Within r2SCAN meta-GGA, tetragonal Mg2HfIn (P4/mmm) is found to have a unit-cell parameter a of 4.325 Å, a c lattice constant of 4.495 Å, a mass density of 6.752 g/cm3 and an average nearest-neighbor distance ⟨dNN⟩ of 3.058 Å.
Within DFT (PBEsol), tetragonal Cu2MnSiSe4 (I-42m) is found to have a unit-cell parameter a of 5.579 Å, a c lattice constant of 10.79 Å, a mass density of 5.202 g/cm3 and an average nearest-neighbor distance ⟨dNN⟩ of 2.351 Å.
rhombohedral YSc4N5 (R-3m) (ε_[1-100] = +1%, uniaxial) was studied in r2SCAN meta-GGA, where its unit-cell parameter a equals 3.268 Å, its c lattice constant equals 39.69 Å, its mass density equals 4.624 g/cm3, its average nearest-neighbor distance ⟨dNN⟩ equals 2.285 Å, its shortest Sc–neighbor distance in the first coordination shell equals 2.275 Å and its maximum first-shell bond length around scandium equals 2.296 Å.
cubic AgCd (Pm-3m) was studied in r2SCAN meta-GGA, where its unit-cell parameter a equals 3.350 Å, its mass density equals 9.733 g/cm3, its average nearest-neighbor distance ⟨dNN⟩ equals 2.901 Å, its shortest Cd–neighbor distance in the first coordination shell equals 2.901 Å and its maximum first-shell bond length around cadmium equals 2.901 Å. In the lab, it shows a = 3.325 Å (B2 (CsCl type)).
monoclinic AgAuS2 (C2/m) (+2.25% biaxial strain parallel to (010)) was studied in r²SCAN+D3(BJ), where its unit-cell parameter a equals 7.710 Å, its unit-cell parameter b equals 3.484 Å, its c lattice constant equals 6.722 Å, its mass density equals 7.399 g/cm3, its average nearest-neighbor distance ⟨dNN⟩ equals 2.389 Å and its shortest Au–neighbor distance in the first coordination shell equals 2.370 Å.
tetragonal AuCu2GaS4 (I-42m) (+2% biaxial strain parallel to (001)) was studied in r2SCAN meta-GGA, where its unit-cell parameter a equals 5.507 Å, its c lattice constant equals 10.17 Å, its mass density equals 5.623 g/cm3, its average nearest-neighbor distance ⟨dNN⟩ equals 2.306 Å and its lattice strain perpendicular to the (001) planes equals -3.021 %.
cubic MgCr5S8 (F-43m) was studied in DFT (PBEsol), where its unit-cell parameter a equals 9.998 Å, its mass density equals 3.594 g/cm3 and its average nearest-neighbor distance ⟨dNN⟩ equals 2.361 Å.
hexagonal Mo3VS8 (P-6m2) (external pressure of 3 GPa) was studied in rev-vdW-DF2, where its unit-cell parameter a equals 3.139 Å, its c lattice constant equals 23.50 Å, its mass density equals 4.927 g/cm3, its average nearest-neighbor distance ⟨dNN⟩ equals 2.383 Å, its shortest V–neighbor distance in the first coordination shell equals 2.337 Å and its maximum first-shell bond length around vanadium equals 2.337 Å.
La3CuPbS7 (P63) was studied in DFT (PBEsol), where its unit-cell parameter a equals 10.24 Å, its c lattice constant equals 6.029 Å, its mass density equals 5.534 g/cm3 and its average nearest-neighbor distance ⟨dNN⟩ equals 2.488 Å.
Within r²SCAN+rVV10, ZrTa2SnSe8 (P2/m) (-2% uniaxial strain along [010]) is found to have a unit-cell parameter a of 8.931 Å, a unit-cell parameter b of 3.586 Å, a c lattice constant of 9.165 Å, a mass density of 6.826 g/cm3, an average nearest-neighbor distance ⟨dNN⟩ of 2.605 Å and a shortest Zr–neighbor distance in the first coordination shell of 2.666 Å.
YNi4B (P6/mmm) (at 5 GPa) was studied in r2SCAN meta-GGA, where its unit-cell parameter a equals 4.902 Å, its c lattice constant equals 6.827 Å, its mass density equals 7.819 g/cm3, its average nearest-neighbor distance ⟨dNN⟩ equals 2.219 Å, its shortest B–neighbor distance in the first coordination shell equals 2.012 Å and its maximum first-shell bond length around boron equals 2.012 Å.
rock-salt HgSe (Fm-3m) was studied in r2SCAN meta-GGA, where its unit-cell parameter a equals 5.750 Å, its mass density equals 9.768 g/cm3, its average nearest-neighbor distance ⟨dNN⟩ equals 2.875 Å, its shortest Se–neighbor distance in the first coordination shell equals 2.875 Å and its maximum first-shell bond length around selenium equals 2.875 Å. Experiment gives HgSe (F-43m) a density of 8.25 g/cm³ (300 K).
Within HSE06 hybrid DFT, β-NaFeO2-type MgSiN2 (ε_[001] = -0.8%, uniaxial) is found to have a unit-cell parameter a of 5.266 Å, a unit-cell parameter b of 6.461 Å, a c lattice constant of 4.938 Å, a mass density of 3.178 g/cm3, an average nearest-neighbor distance ⟨dNN⟩ of 1.817 Å and a shortest N–neighbor distance in the first coordination shell of 1.727 Å. As measured, MgSiN2 (Pna21) has a = 5.272, b = 6.473, c = 4.986 Å (300 K, time-of-flight neutron powder diffraction, on the paper's own axes). As measured, unstrained MgSiN2 (Pna21) has a density of 3.12 g/cm³ (X-ray density, X-ray powder diffraction).
CdMoF6 (R-3) (+1.6% biaxial strain in the (0001) plane) was studied in r2SCAN meta-GGA, where its unit-cell parameter a equals 5.303 Å, its c lattice constant equals 14.83 Å, its mass density equals 4.445 g/cm3, its average nearest-neighbor distance ⟨dNN⟩ equals 1.994 Å, its shortest Mo–neighbor distance in the first coordination shell equals 1.960 Å and its maximum first-shell bond length around molybdenum equals 1.960 Å.
Within r2SCAN meta-GGA, MnP-type PdGe (external pressure of 7.5 GPa) is found to have a unit-cell parameter a of 5.662 Å, a unit-cell parameter b of 3.520 Å, a c lattice constant of 6.177 Å, a mass density of 9.661 g/cm3, an average nearest-neighbor distance ⟨dNN⟩ of 2.469 Å and a shortest Pd–neighbor distance in the first coordination shell of 2.469 Å. In experiments on PdGe (Pnma), a = 5.782, b = 3.481, c = 6.259 Å (on the paper's own axes).
stibnite-type Bi2S3 was studied in r²SCAN+D3(BJ), where its unit-cell parameter a equals 11.35 Å, its unit-cell parameter b equals 3.982 Å, its c lattice constant equals 11.07 Å, its mass density equals 6.825 g/cm3, its average nearest-neighbor distance ⟨dNN⟩ equals 2.654 Å and its shortest S–neighbor distance in the first coordination shell equals 2.607 Å. Measurements on it find a = 11.322 Å (powder X-ray diffraction, on the paper's own axes) and a density of 6.78 g/cm³ (orthorhombic, 298 K).
Ga7AlTe3Se5 (P3m1) was studied in HSE06+D3, where its unit-cell parameter a equals 3.880 Å, its c lattice constant equals 33.41 Å, its mass density equals 4.928 g/cm3, its average nearest-neighbor distance ⟨dNN⟩ equals 2.497 Å, its shortest Se–neighbor distance in the first coordination shell equals 2.479 Å and its maximum first-shell bond length around selenium equals 2.500 Å.
alpha-GeTe was studied in HSE06 hybrid DFT, where its unit-cell parameter a equals 4.176 Å, its c lattice constant equals 10.89 Å, its mass density equals 6.065 g/cm3, its average nearest-neighbor distance ⟨dNN⟩ equals 2.816 Å, its shortest Ge–neighbor distance in the first coordination shell equals 2.816 Å and its maximum first-shell bond length around germanium equals 3.247 Å. Experimentally, it has a = 4.156, c = 10.663 Å (rhombohedral, hexagonal axes) and a density of 6.14 g/cm³.
monoclinic Br (C2/m) (external pressure of 6 GPa) was studied in r²SCAN+D3(BJ), where its unit-cell parameter a equals 6.337 Å, its unit-cell parameter b equals 3.566 Å, its c lattice constant equals 4.898 Å, its mass density equals 5.192 g/cm3, its average nearest-neighbor distance ⟨dNN⟩ equals 2.340 Å and its shortest Br–neighbor distance in the first coordination shell equals 2.340 Å. When Br2 (solid, Cmce) at ambient pressure is measured, the density is 3.949 g/cm³ (249.65 K, X-ray).
Within r2SCAN meta-GGA, hexagonal Sc3RuCoAl3Ga (P-6) is found to have a unit-cell parameter a of 7.330 Å, a c lattice constant of 3.218 Å, a mass density of 4.940 g/cm3 and an average nearest-neighbor distance ⟨dNN⟩ of 2.597 Å.
tetragonal Sr2CuPd3P4 (P-4m2) was studied in r2SCAN meta-GGA, where its unit-cell parameter a equals 4.282 Å, its c lattice constant equals 9.776 Å, its mass density equals 6.316 g/cm3, its average nearest-neighbor distance ⟨dNN⟩ equals 2.612 Å, its shortest P–neighbor distance in the first coordination shell equals 2.424 Å and its maximum first-shell bond length around phosphorus equals 2.493 Å.
Within r2SCAN meta-GGA, rhombohedral MgLa4Ag2Zn (R-3m) (ε_[0001] = +1%, uniaxial) is found to have a unit-cell parameter a of 5.426 Å, a c lattice constant of 26.80 Å, a mass density of 6.279 g/cm3, an average nearest-neighbor distance ⟨dNN⟩ of 3.213 Å, a shortest Mg–neighbor distance in the first coordination shell of 3.403 Å and a maximum first-shell bond length around magnesium of 3.675 Å.
RbGaBiH (P3m1) was studied in r2SCAN meta-GGA, where its unit-cell parameter a equals 4.513 Å, its c lattice constant equals 6.312 Å, its mass density equals 5.447 g/cm3 and its average nearest-neighbor distance ⟨dNN⟩ equals 2.200 Å.
Within r²SCAN+rVV10, monoclinic TiMoReSe6 (Cm) is found to have a unit-cell parameter a of 16.16 Å, a unit-cell parameter b of 3.337 Å, a c lattice constant of 7.496 Å, a mass density of 7.116 g/cm3, an average nearest-neighbor distance ⟨dNN⟩ of 2.519 Å and a β (conventional cell) of 111.9 °.
Within HSE06 hybrid DFT, rhombohedral In2S3 (R-3c) (ε_[0001] = +1.5%, uniaxial) is found to have a unit-cell parameter a of 6.560 Å, a c lattice constant of 17.93 Å, a mass density of 4.858 g/cm3, an average nearest-neighbor distance ⟨dNN⟩ of 2.564 Å, a shortest S–neighbor distance in the first coordination shell of 2.564 Å and a maximum first-shell bond length around sulfur of 2.711 Å. Measurements on unstrained In2S3 (R-3c) find a = 6.561, c = 17.57 Å (diffraction). Measurements on unstrained In2S3 (β, I41/amd) find a density of 4.61 g/cm³.
Within DFT (PBEsol), InTe2 (C2/m) is found to have a unit-cell parameter a of 7.634 Å, a unit-cell parameter b of 4.328 Å, a c lattice constant of 10.94 Å, a mass density of 6.803 g/cm3, an average nearest-neighbor distance ⟨dNN⟩ of 2.909 Å and a β (conventional cell) of 91.23 °.
Within r2SCAN meta-GGA, trigonal Ga5AlAs4Sb2 (P3m1) (+1.2% biaxial strain parallel to (0001)) is found to have a unit-cell parameter a of 4.157 Å, a c lattice constant of 20.27 Å, a mass density of 5.030 g/cm3, an average nearest-neighbor distance ⟨dNN⟩ of 2.499 Å, a shortest Al–neighbor distance in the first coordination shell of 2.514 Å and a maximum first-shell bond length around aluminum of 2.680 Å.
Within DFT (PBEsol), hexagonal CaTl2Bi2 (P6_3/mmc) is found to have a unit-cell parameter a of 4.716 Å, a c lattice constant of 18.41 Å, a mass density of 8.116 g/cm3, an average nearest-neighbor distance ⟨dNN⟩ of 3.046 Å and a minimum pair distance r_min around Bi sites of 3.043 Å.
Within DFT (PBEsol), LaMnNP (P4/nmm) (+1.5% biaxial strain in the (001) plane) is found to have a unit-cell parameter a of 3.822 Å, a c lattice constant of 8.063 Å, a mass density of 6.732 g/cm3, an average nearest-neighbor distance ⟨dNN⟩ of 2.041 Å, a shortest La–neighbor distance in the first coordination shell of 2.462 Å and a maximum first-shell bond length around lanthanum of 2.712 Å.
Within r2SCAN meta-GGA, orthorhombic Ag2SnSe3 (Cmc2_1) is found to have a unit-cell parameter a of 12.79 Å, a unit-cell parameter b of 7.444 Å, a c lattice constant of 7.031 Å, a mass density of 5.669 g/cm3, an average nearest-neighbor distance ⟨dNN⟩ of 2.569 Å and a shortest Ag–neighbor distance in the first coordination shell of 2.632 Å. Experimentally, Ag2SnSe3 (cubic) has a density of 7.02 g/cm³ (synthesized at 6.5 GPa and 1000 C).
Within r2SCAN meta-GGA, monoclinic Hf2NiSi2 (C2/m) (+2.4% biaxial strain parallel to (001)) is found to have a unit-cell parameter a of 9.898 Å, a unit-cell parameter b of 3.947 Å, a c lattice constant of 9.277 Å, a mass density of 9.877 g/cm3, an average nearest-neighbor distance ⟨dNN⟩ of 2.467 Å and a shortest Ni–neighbor distance in the first coordination shell of 2.296 Å.
orthorhombic Cu2ZnSnS4 (Ama2) (ε_[100] = +1.6%, uniaxial) was studied in r2SCAN meta-GGA, where its unit-cell parameter a equals 7.790 Å, its unit-cell parameter b equals 7.714 Å, its c lattice constant equals 10.69 Å, its mass density equals 4.545 g/cm3, its average nearest-neighbor distance ⟨dNN⟩ equals 2.305 Å and its shortest S–neighbor distance in the first coordination shell equals 2.238 Å. Experimentally, unstrained Cu2ZnSnS4 (kesterite, I-4) has a density of 4.56 g/cm³.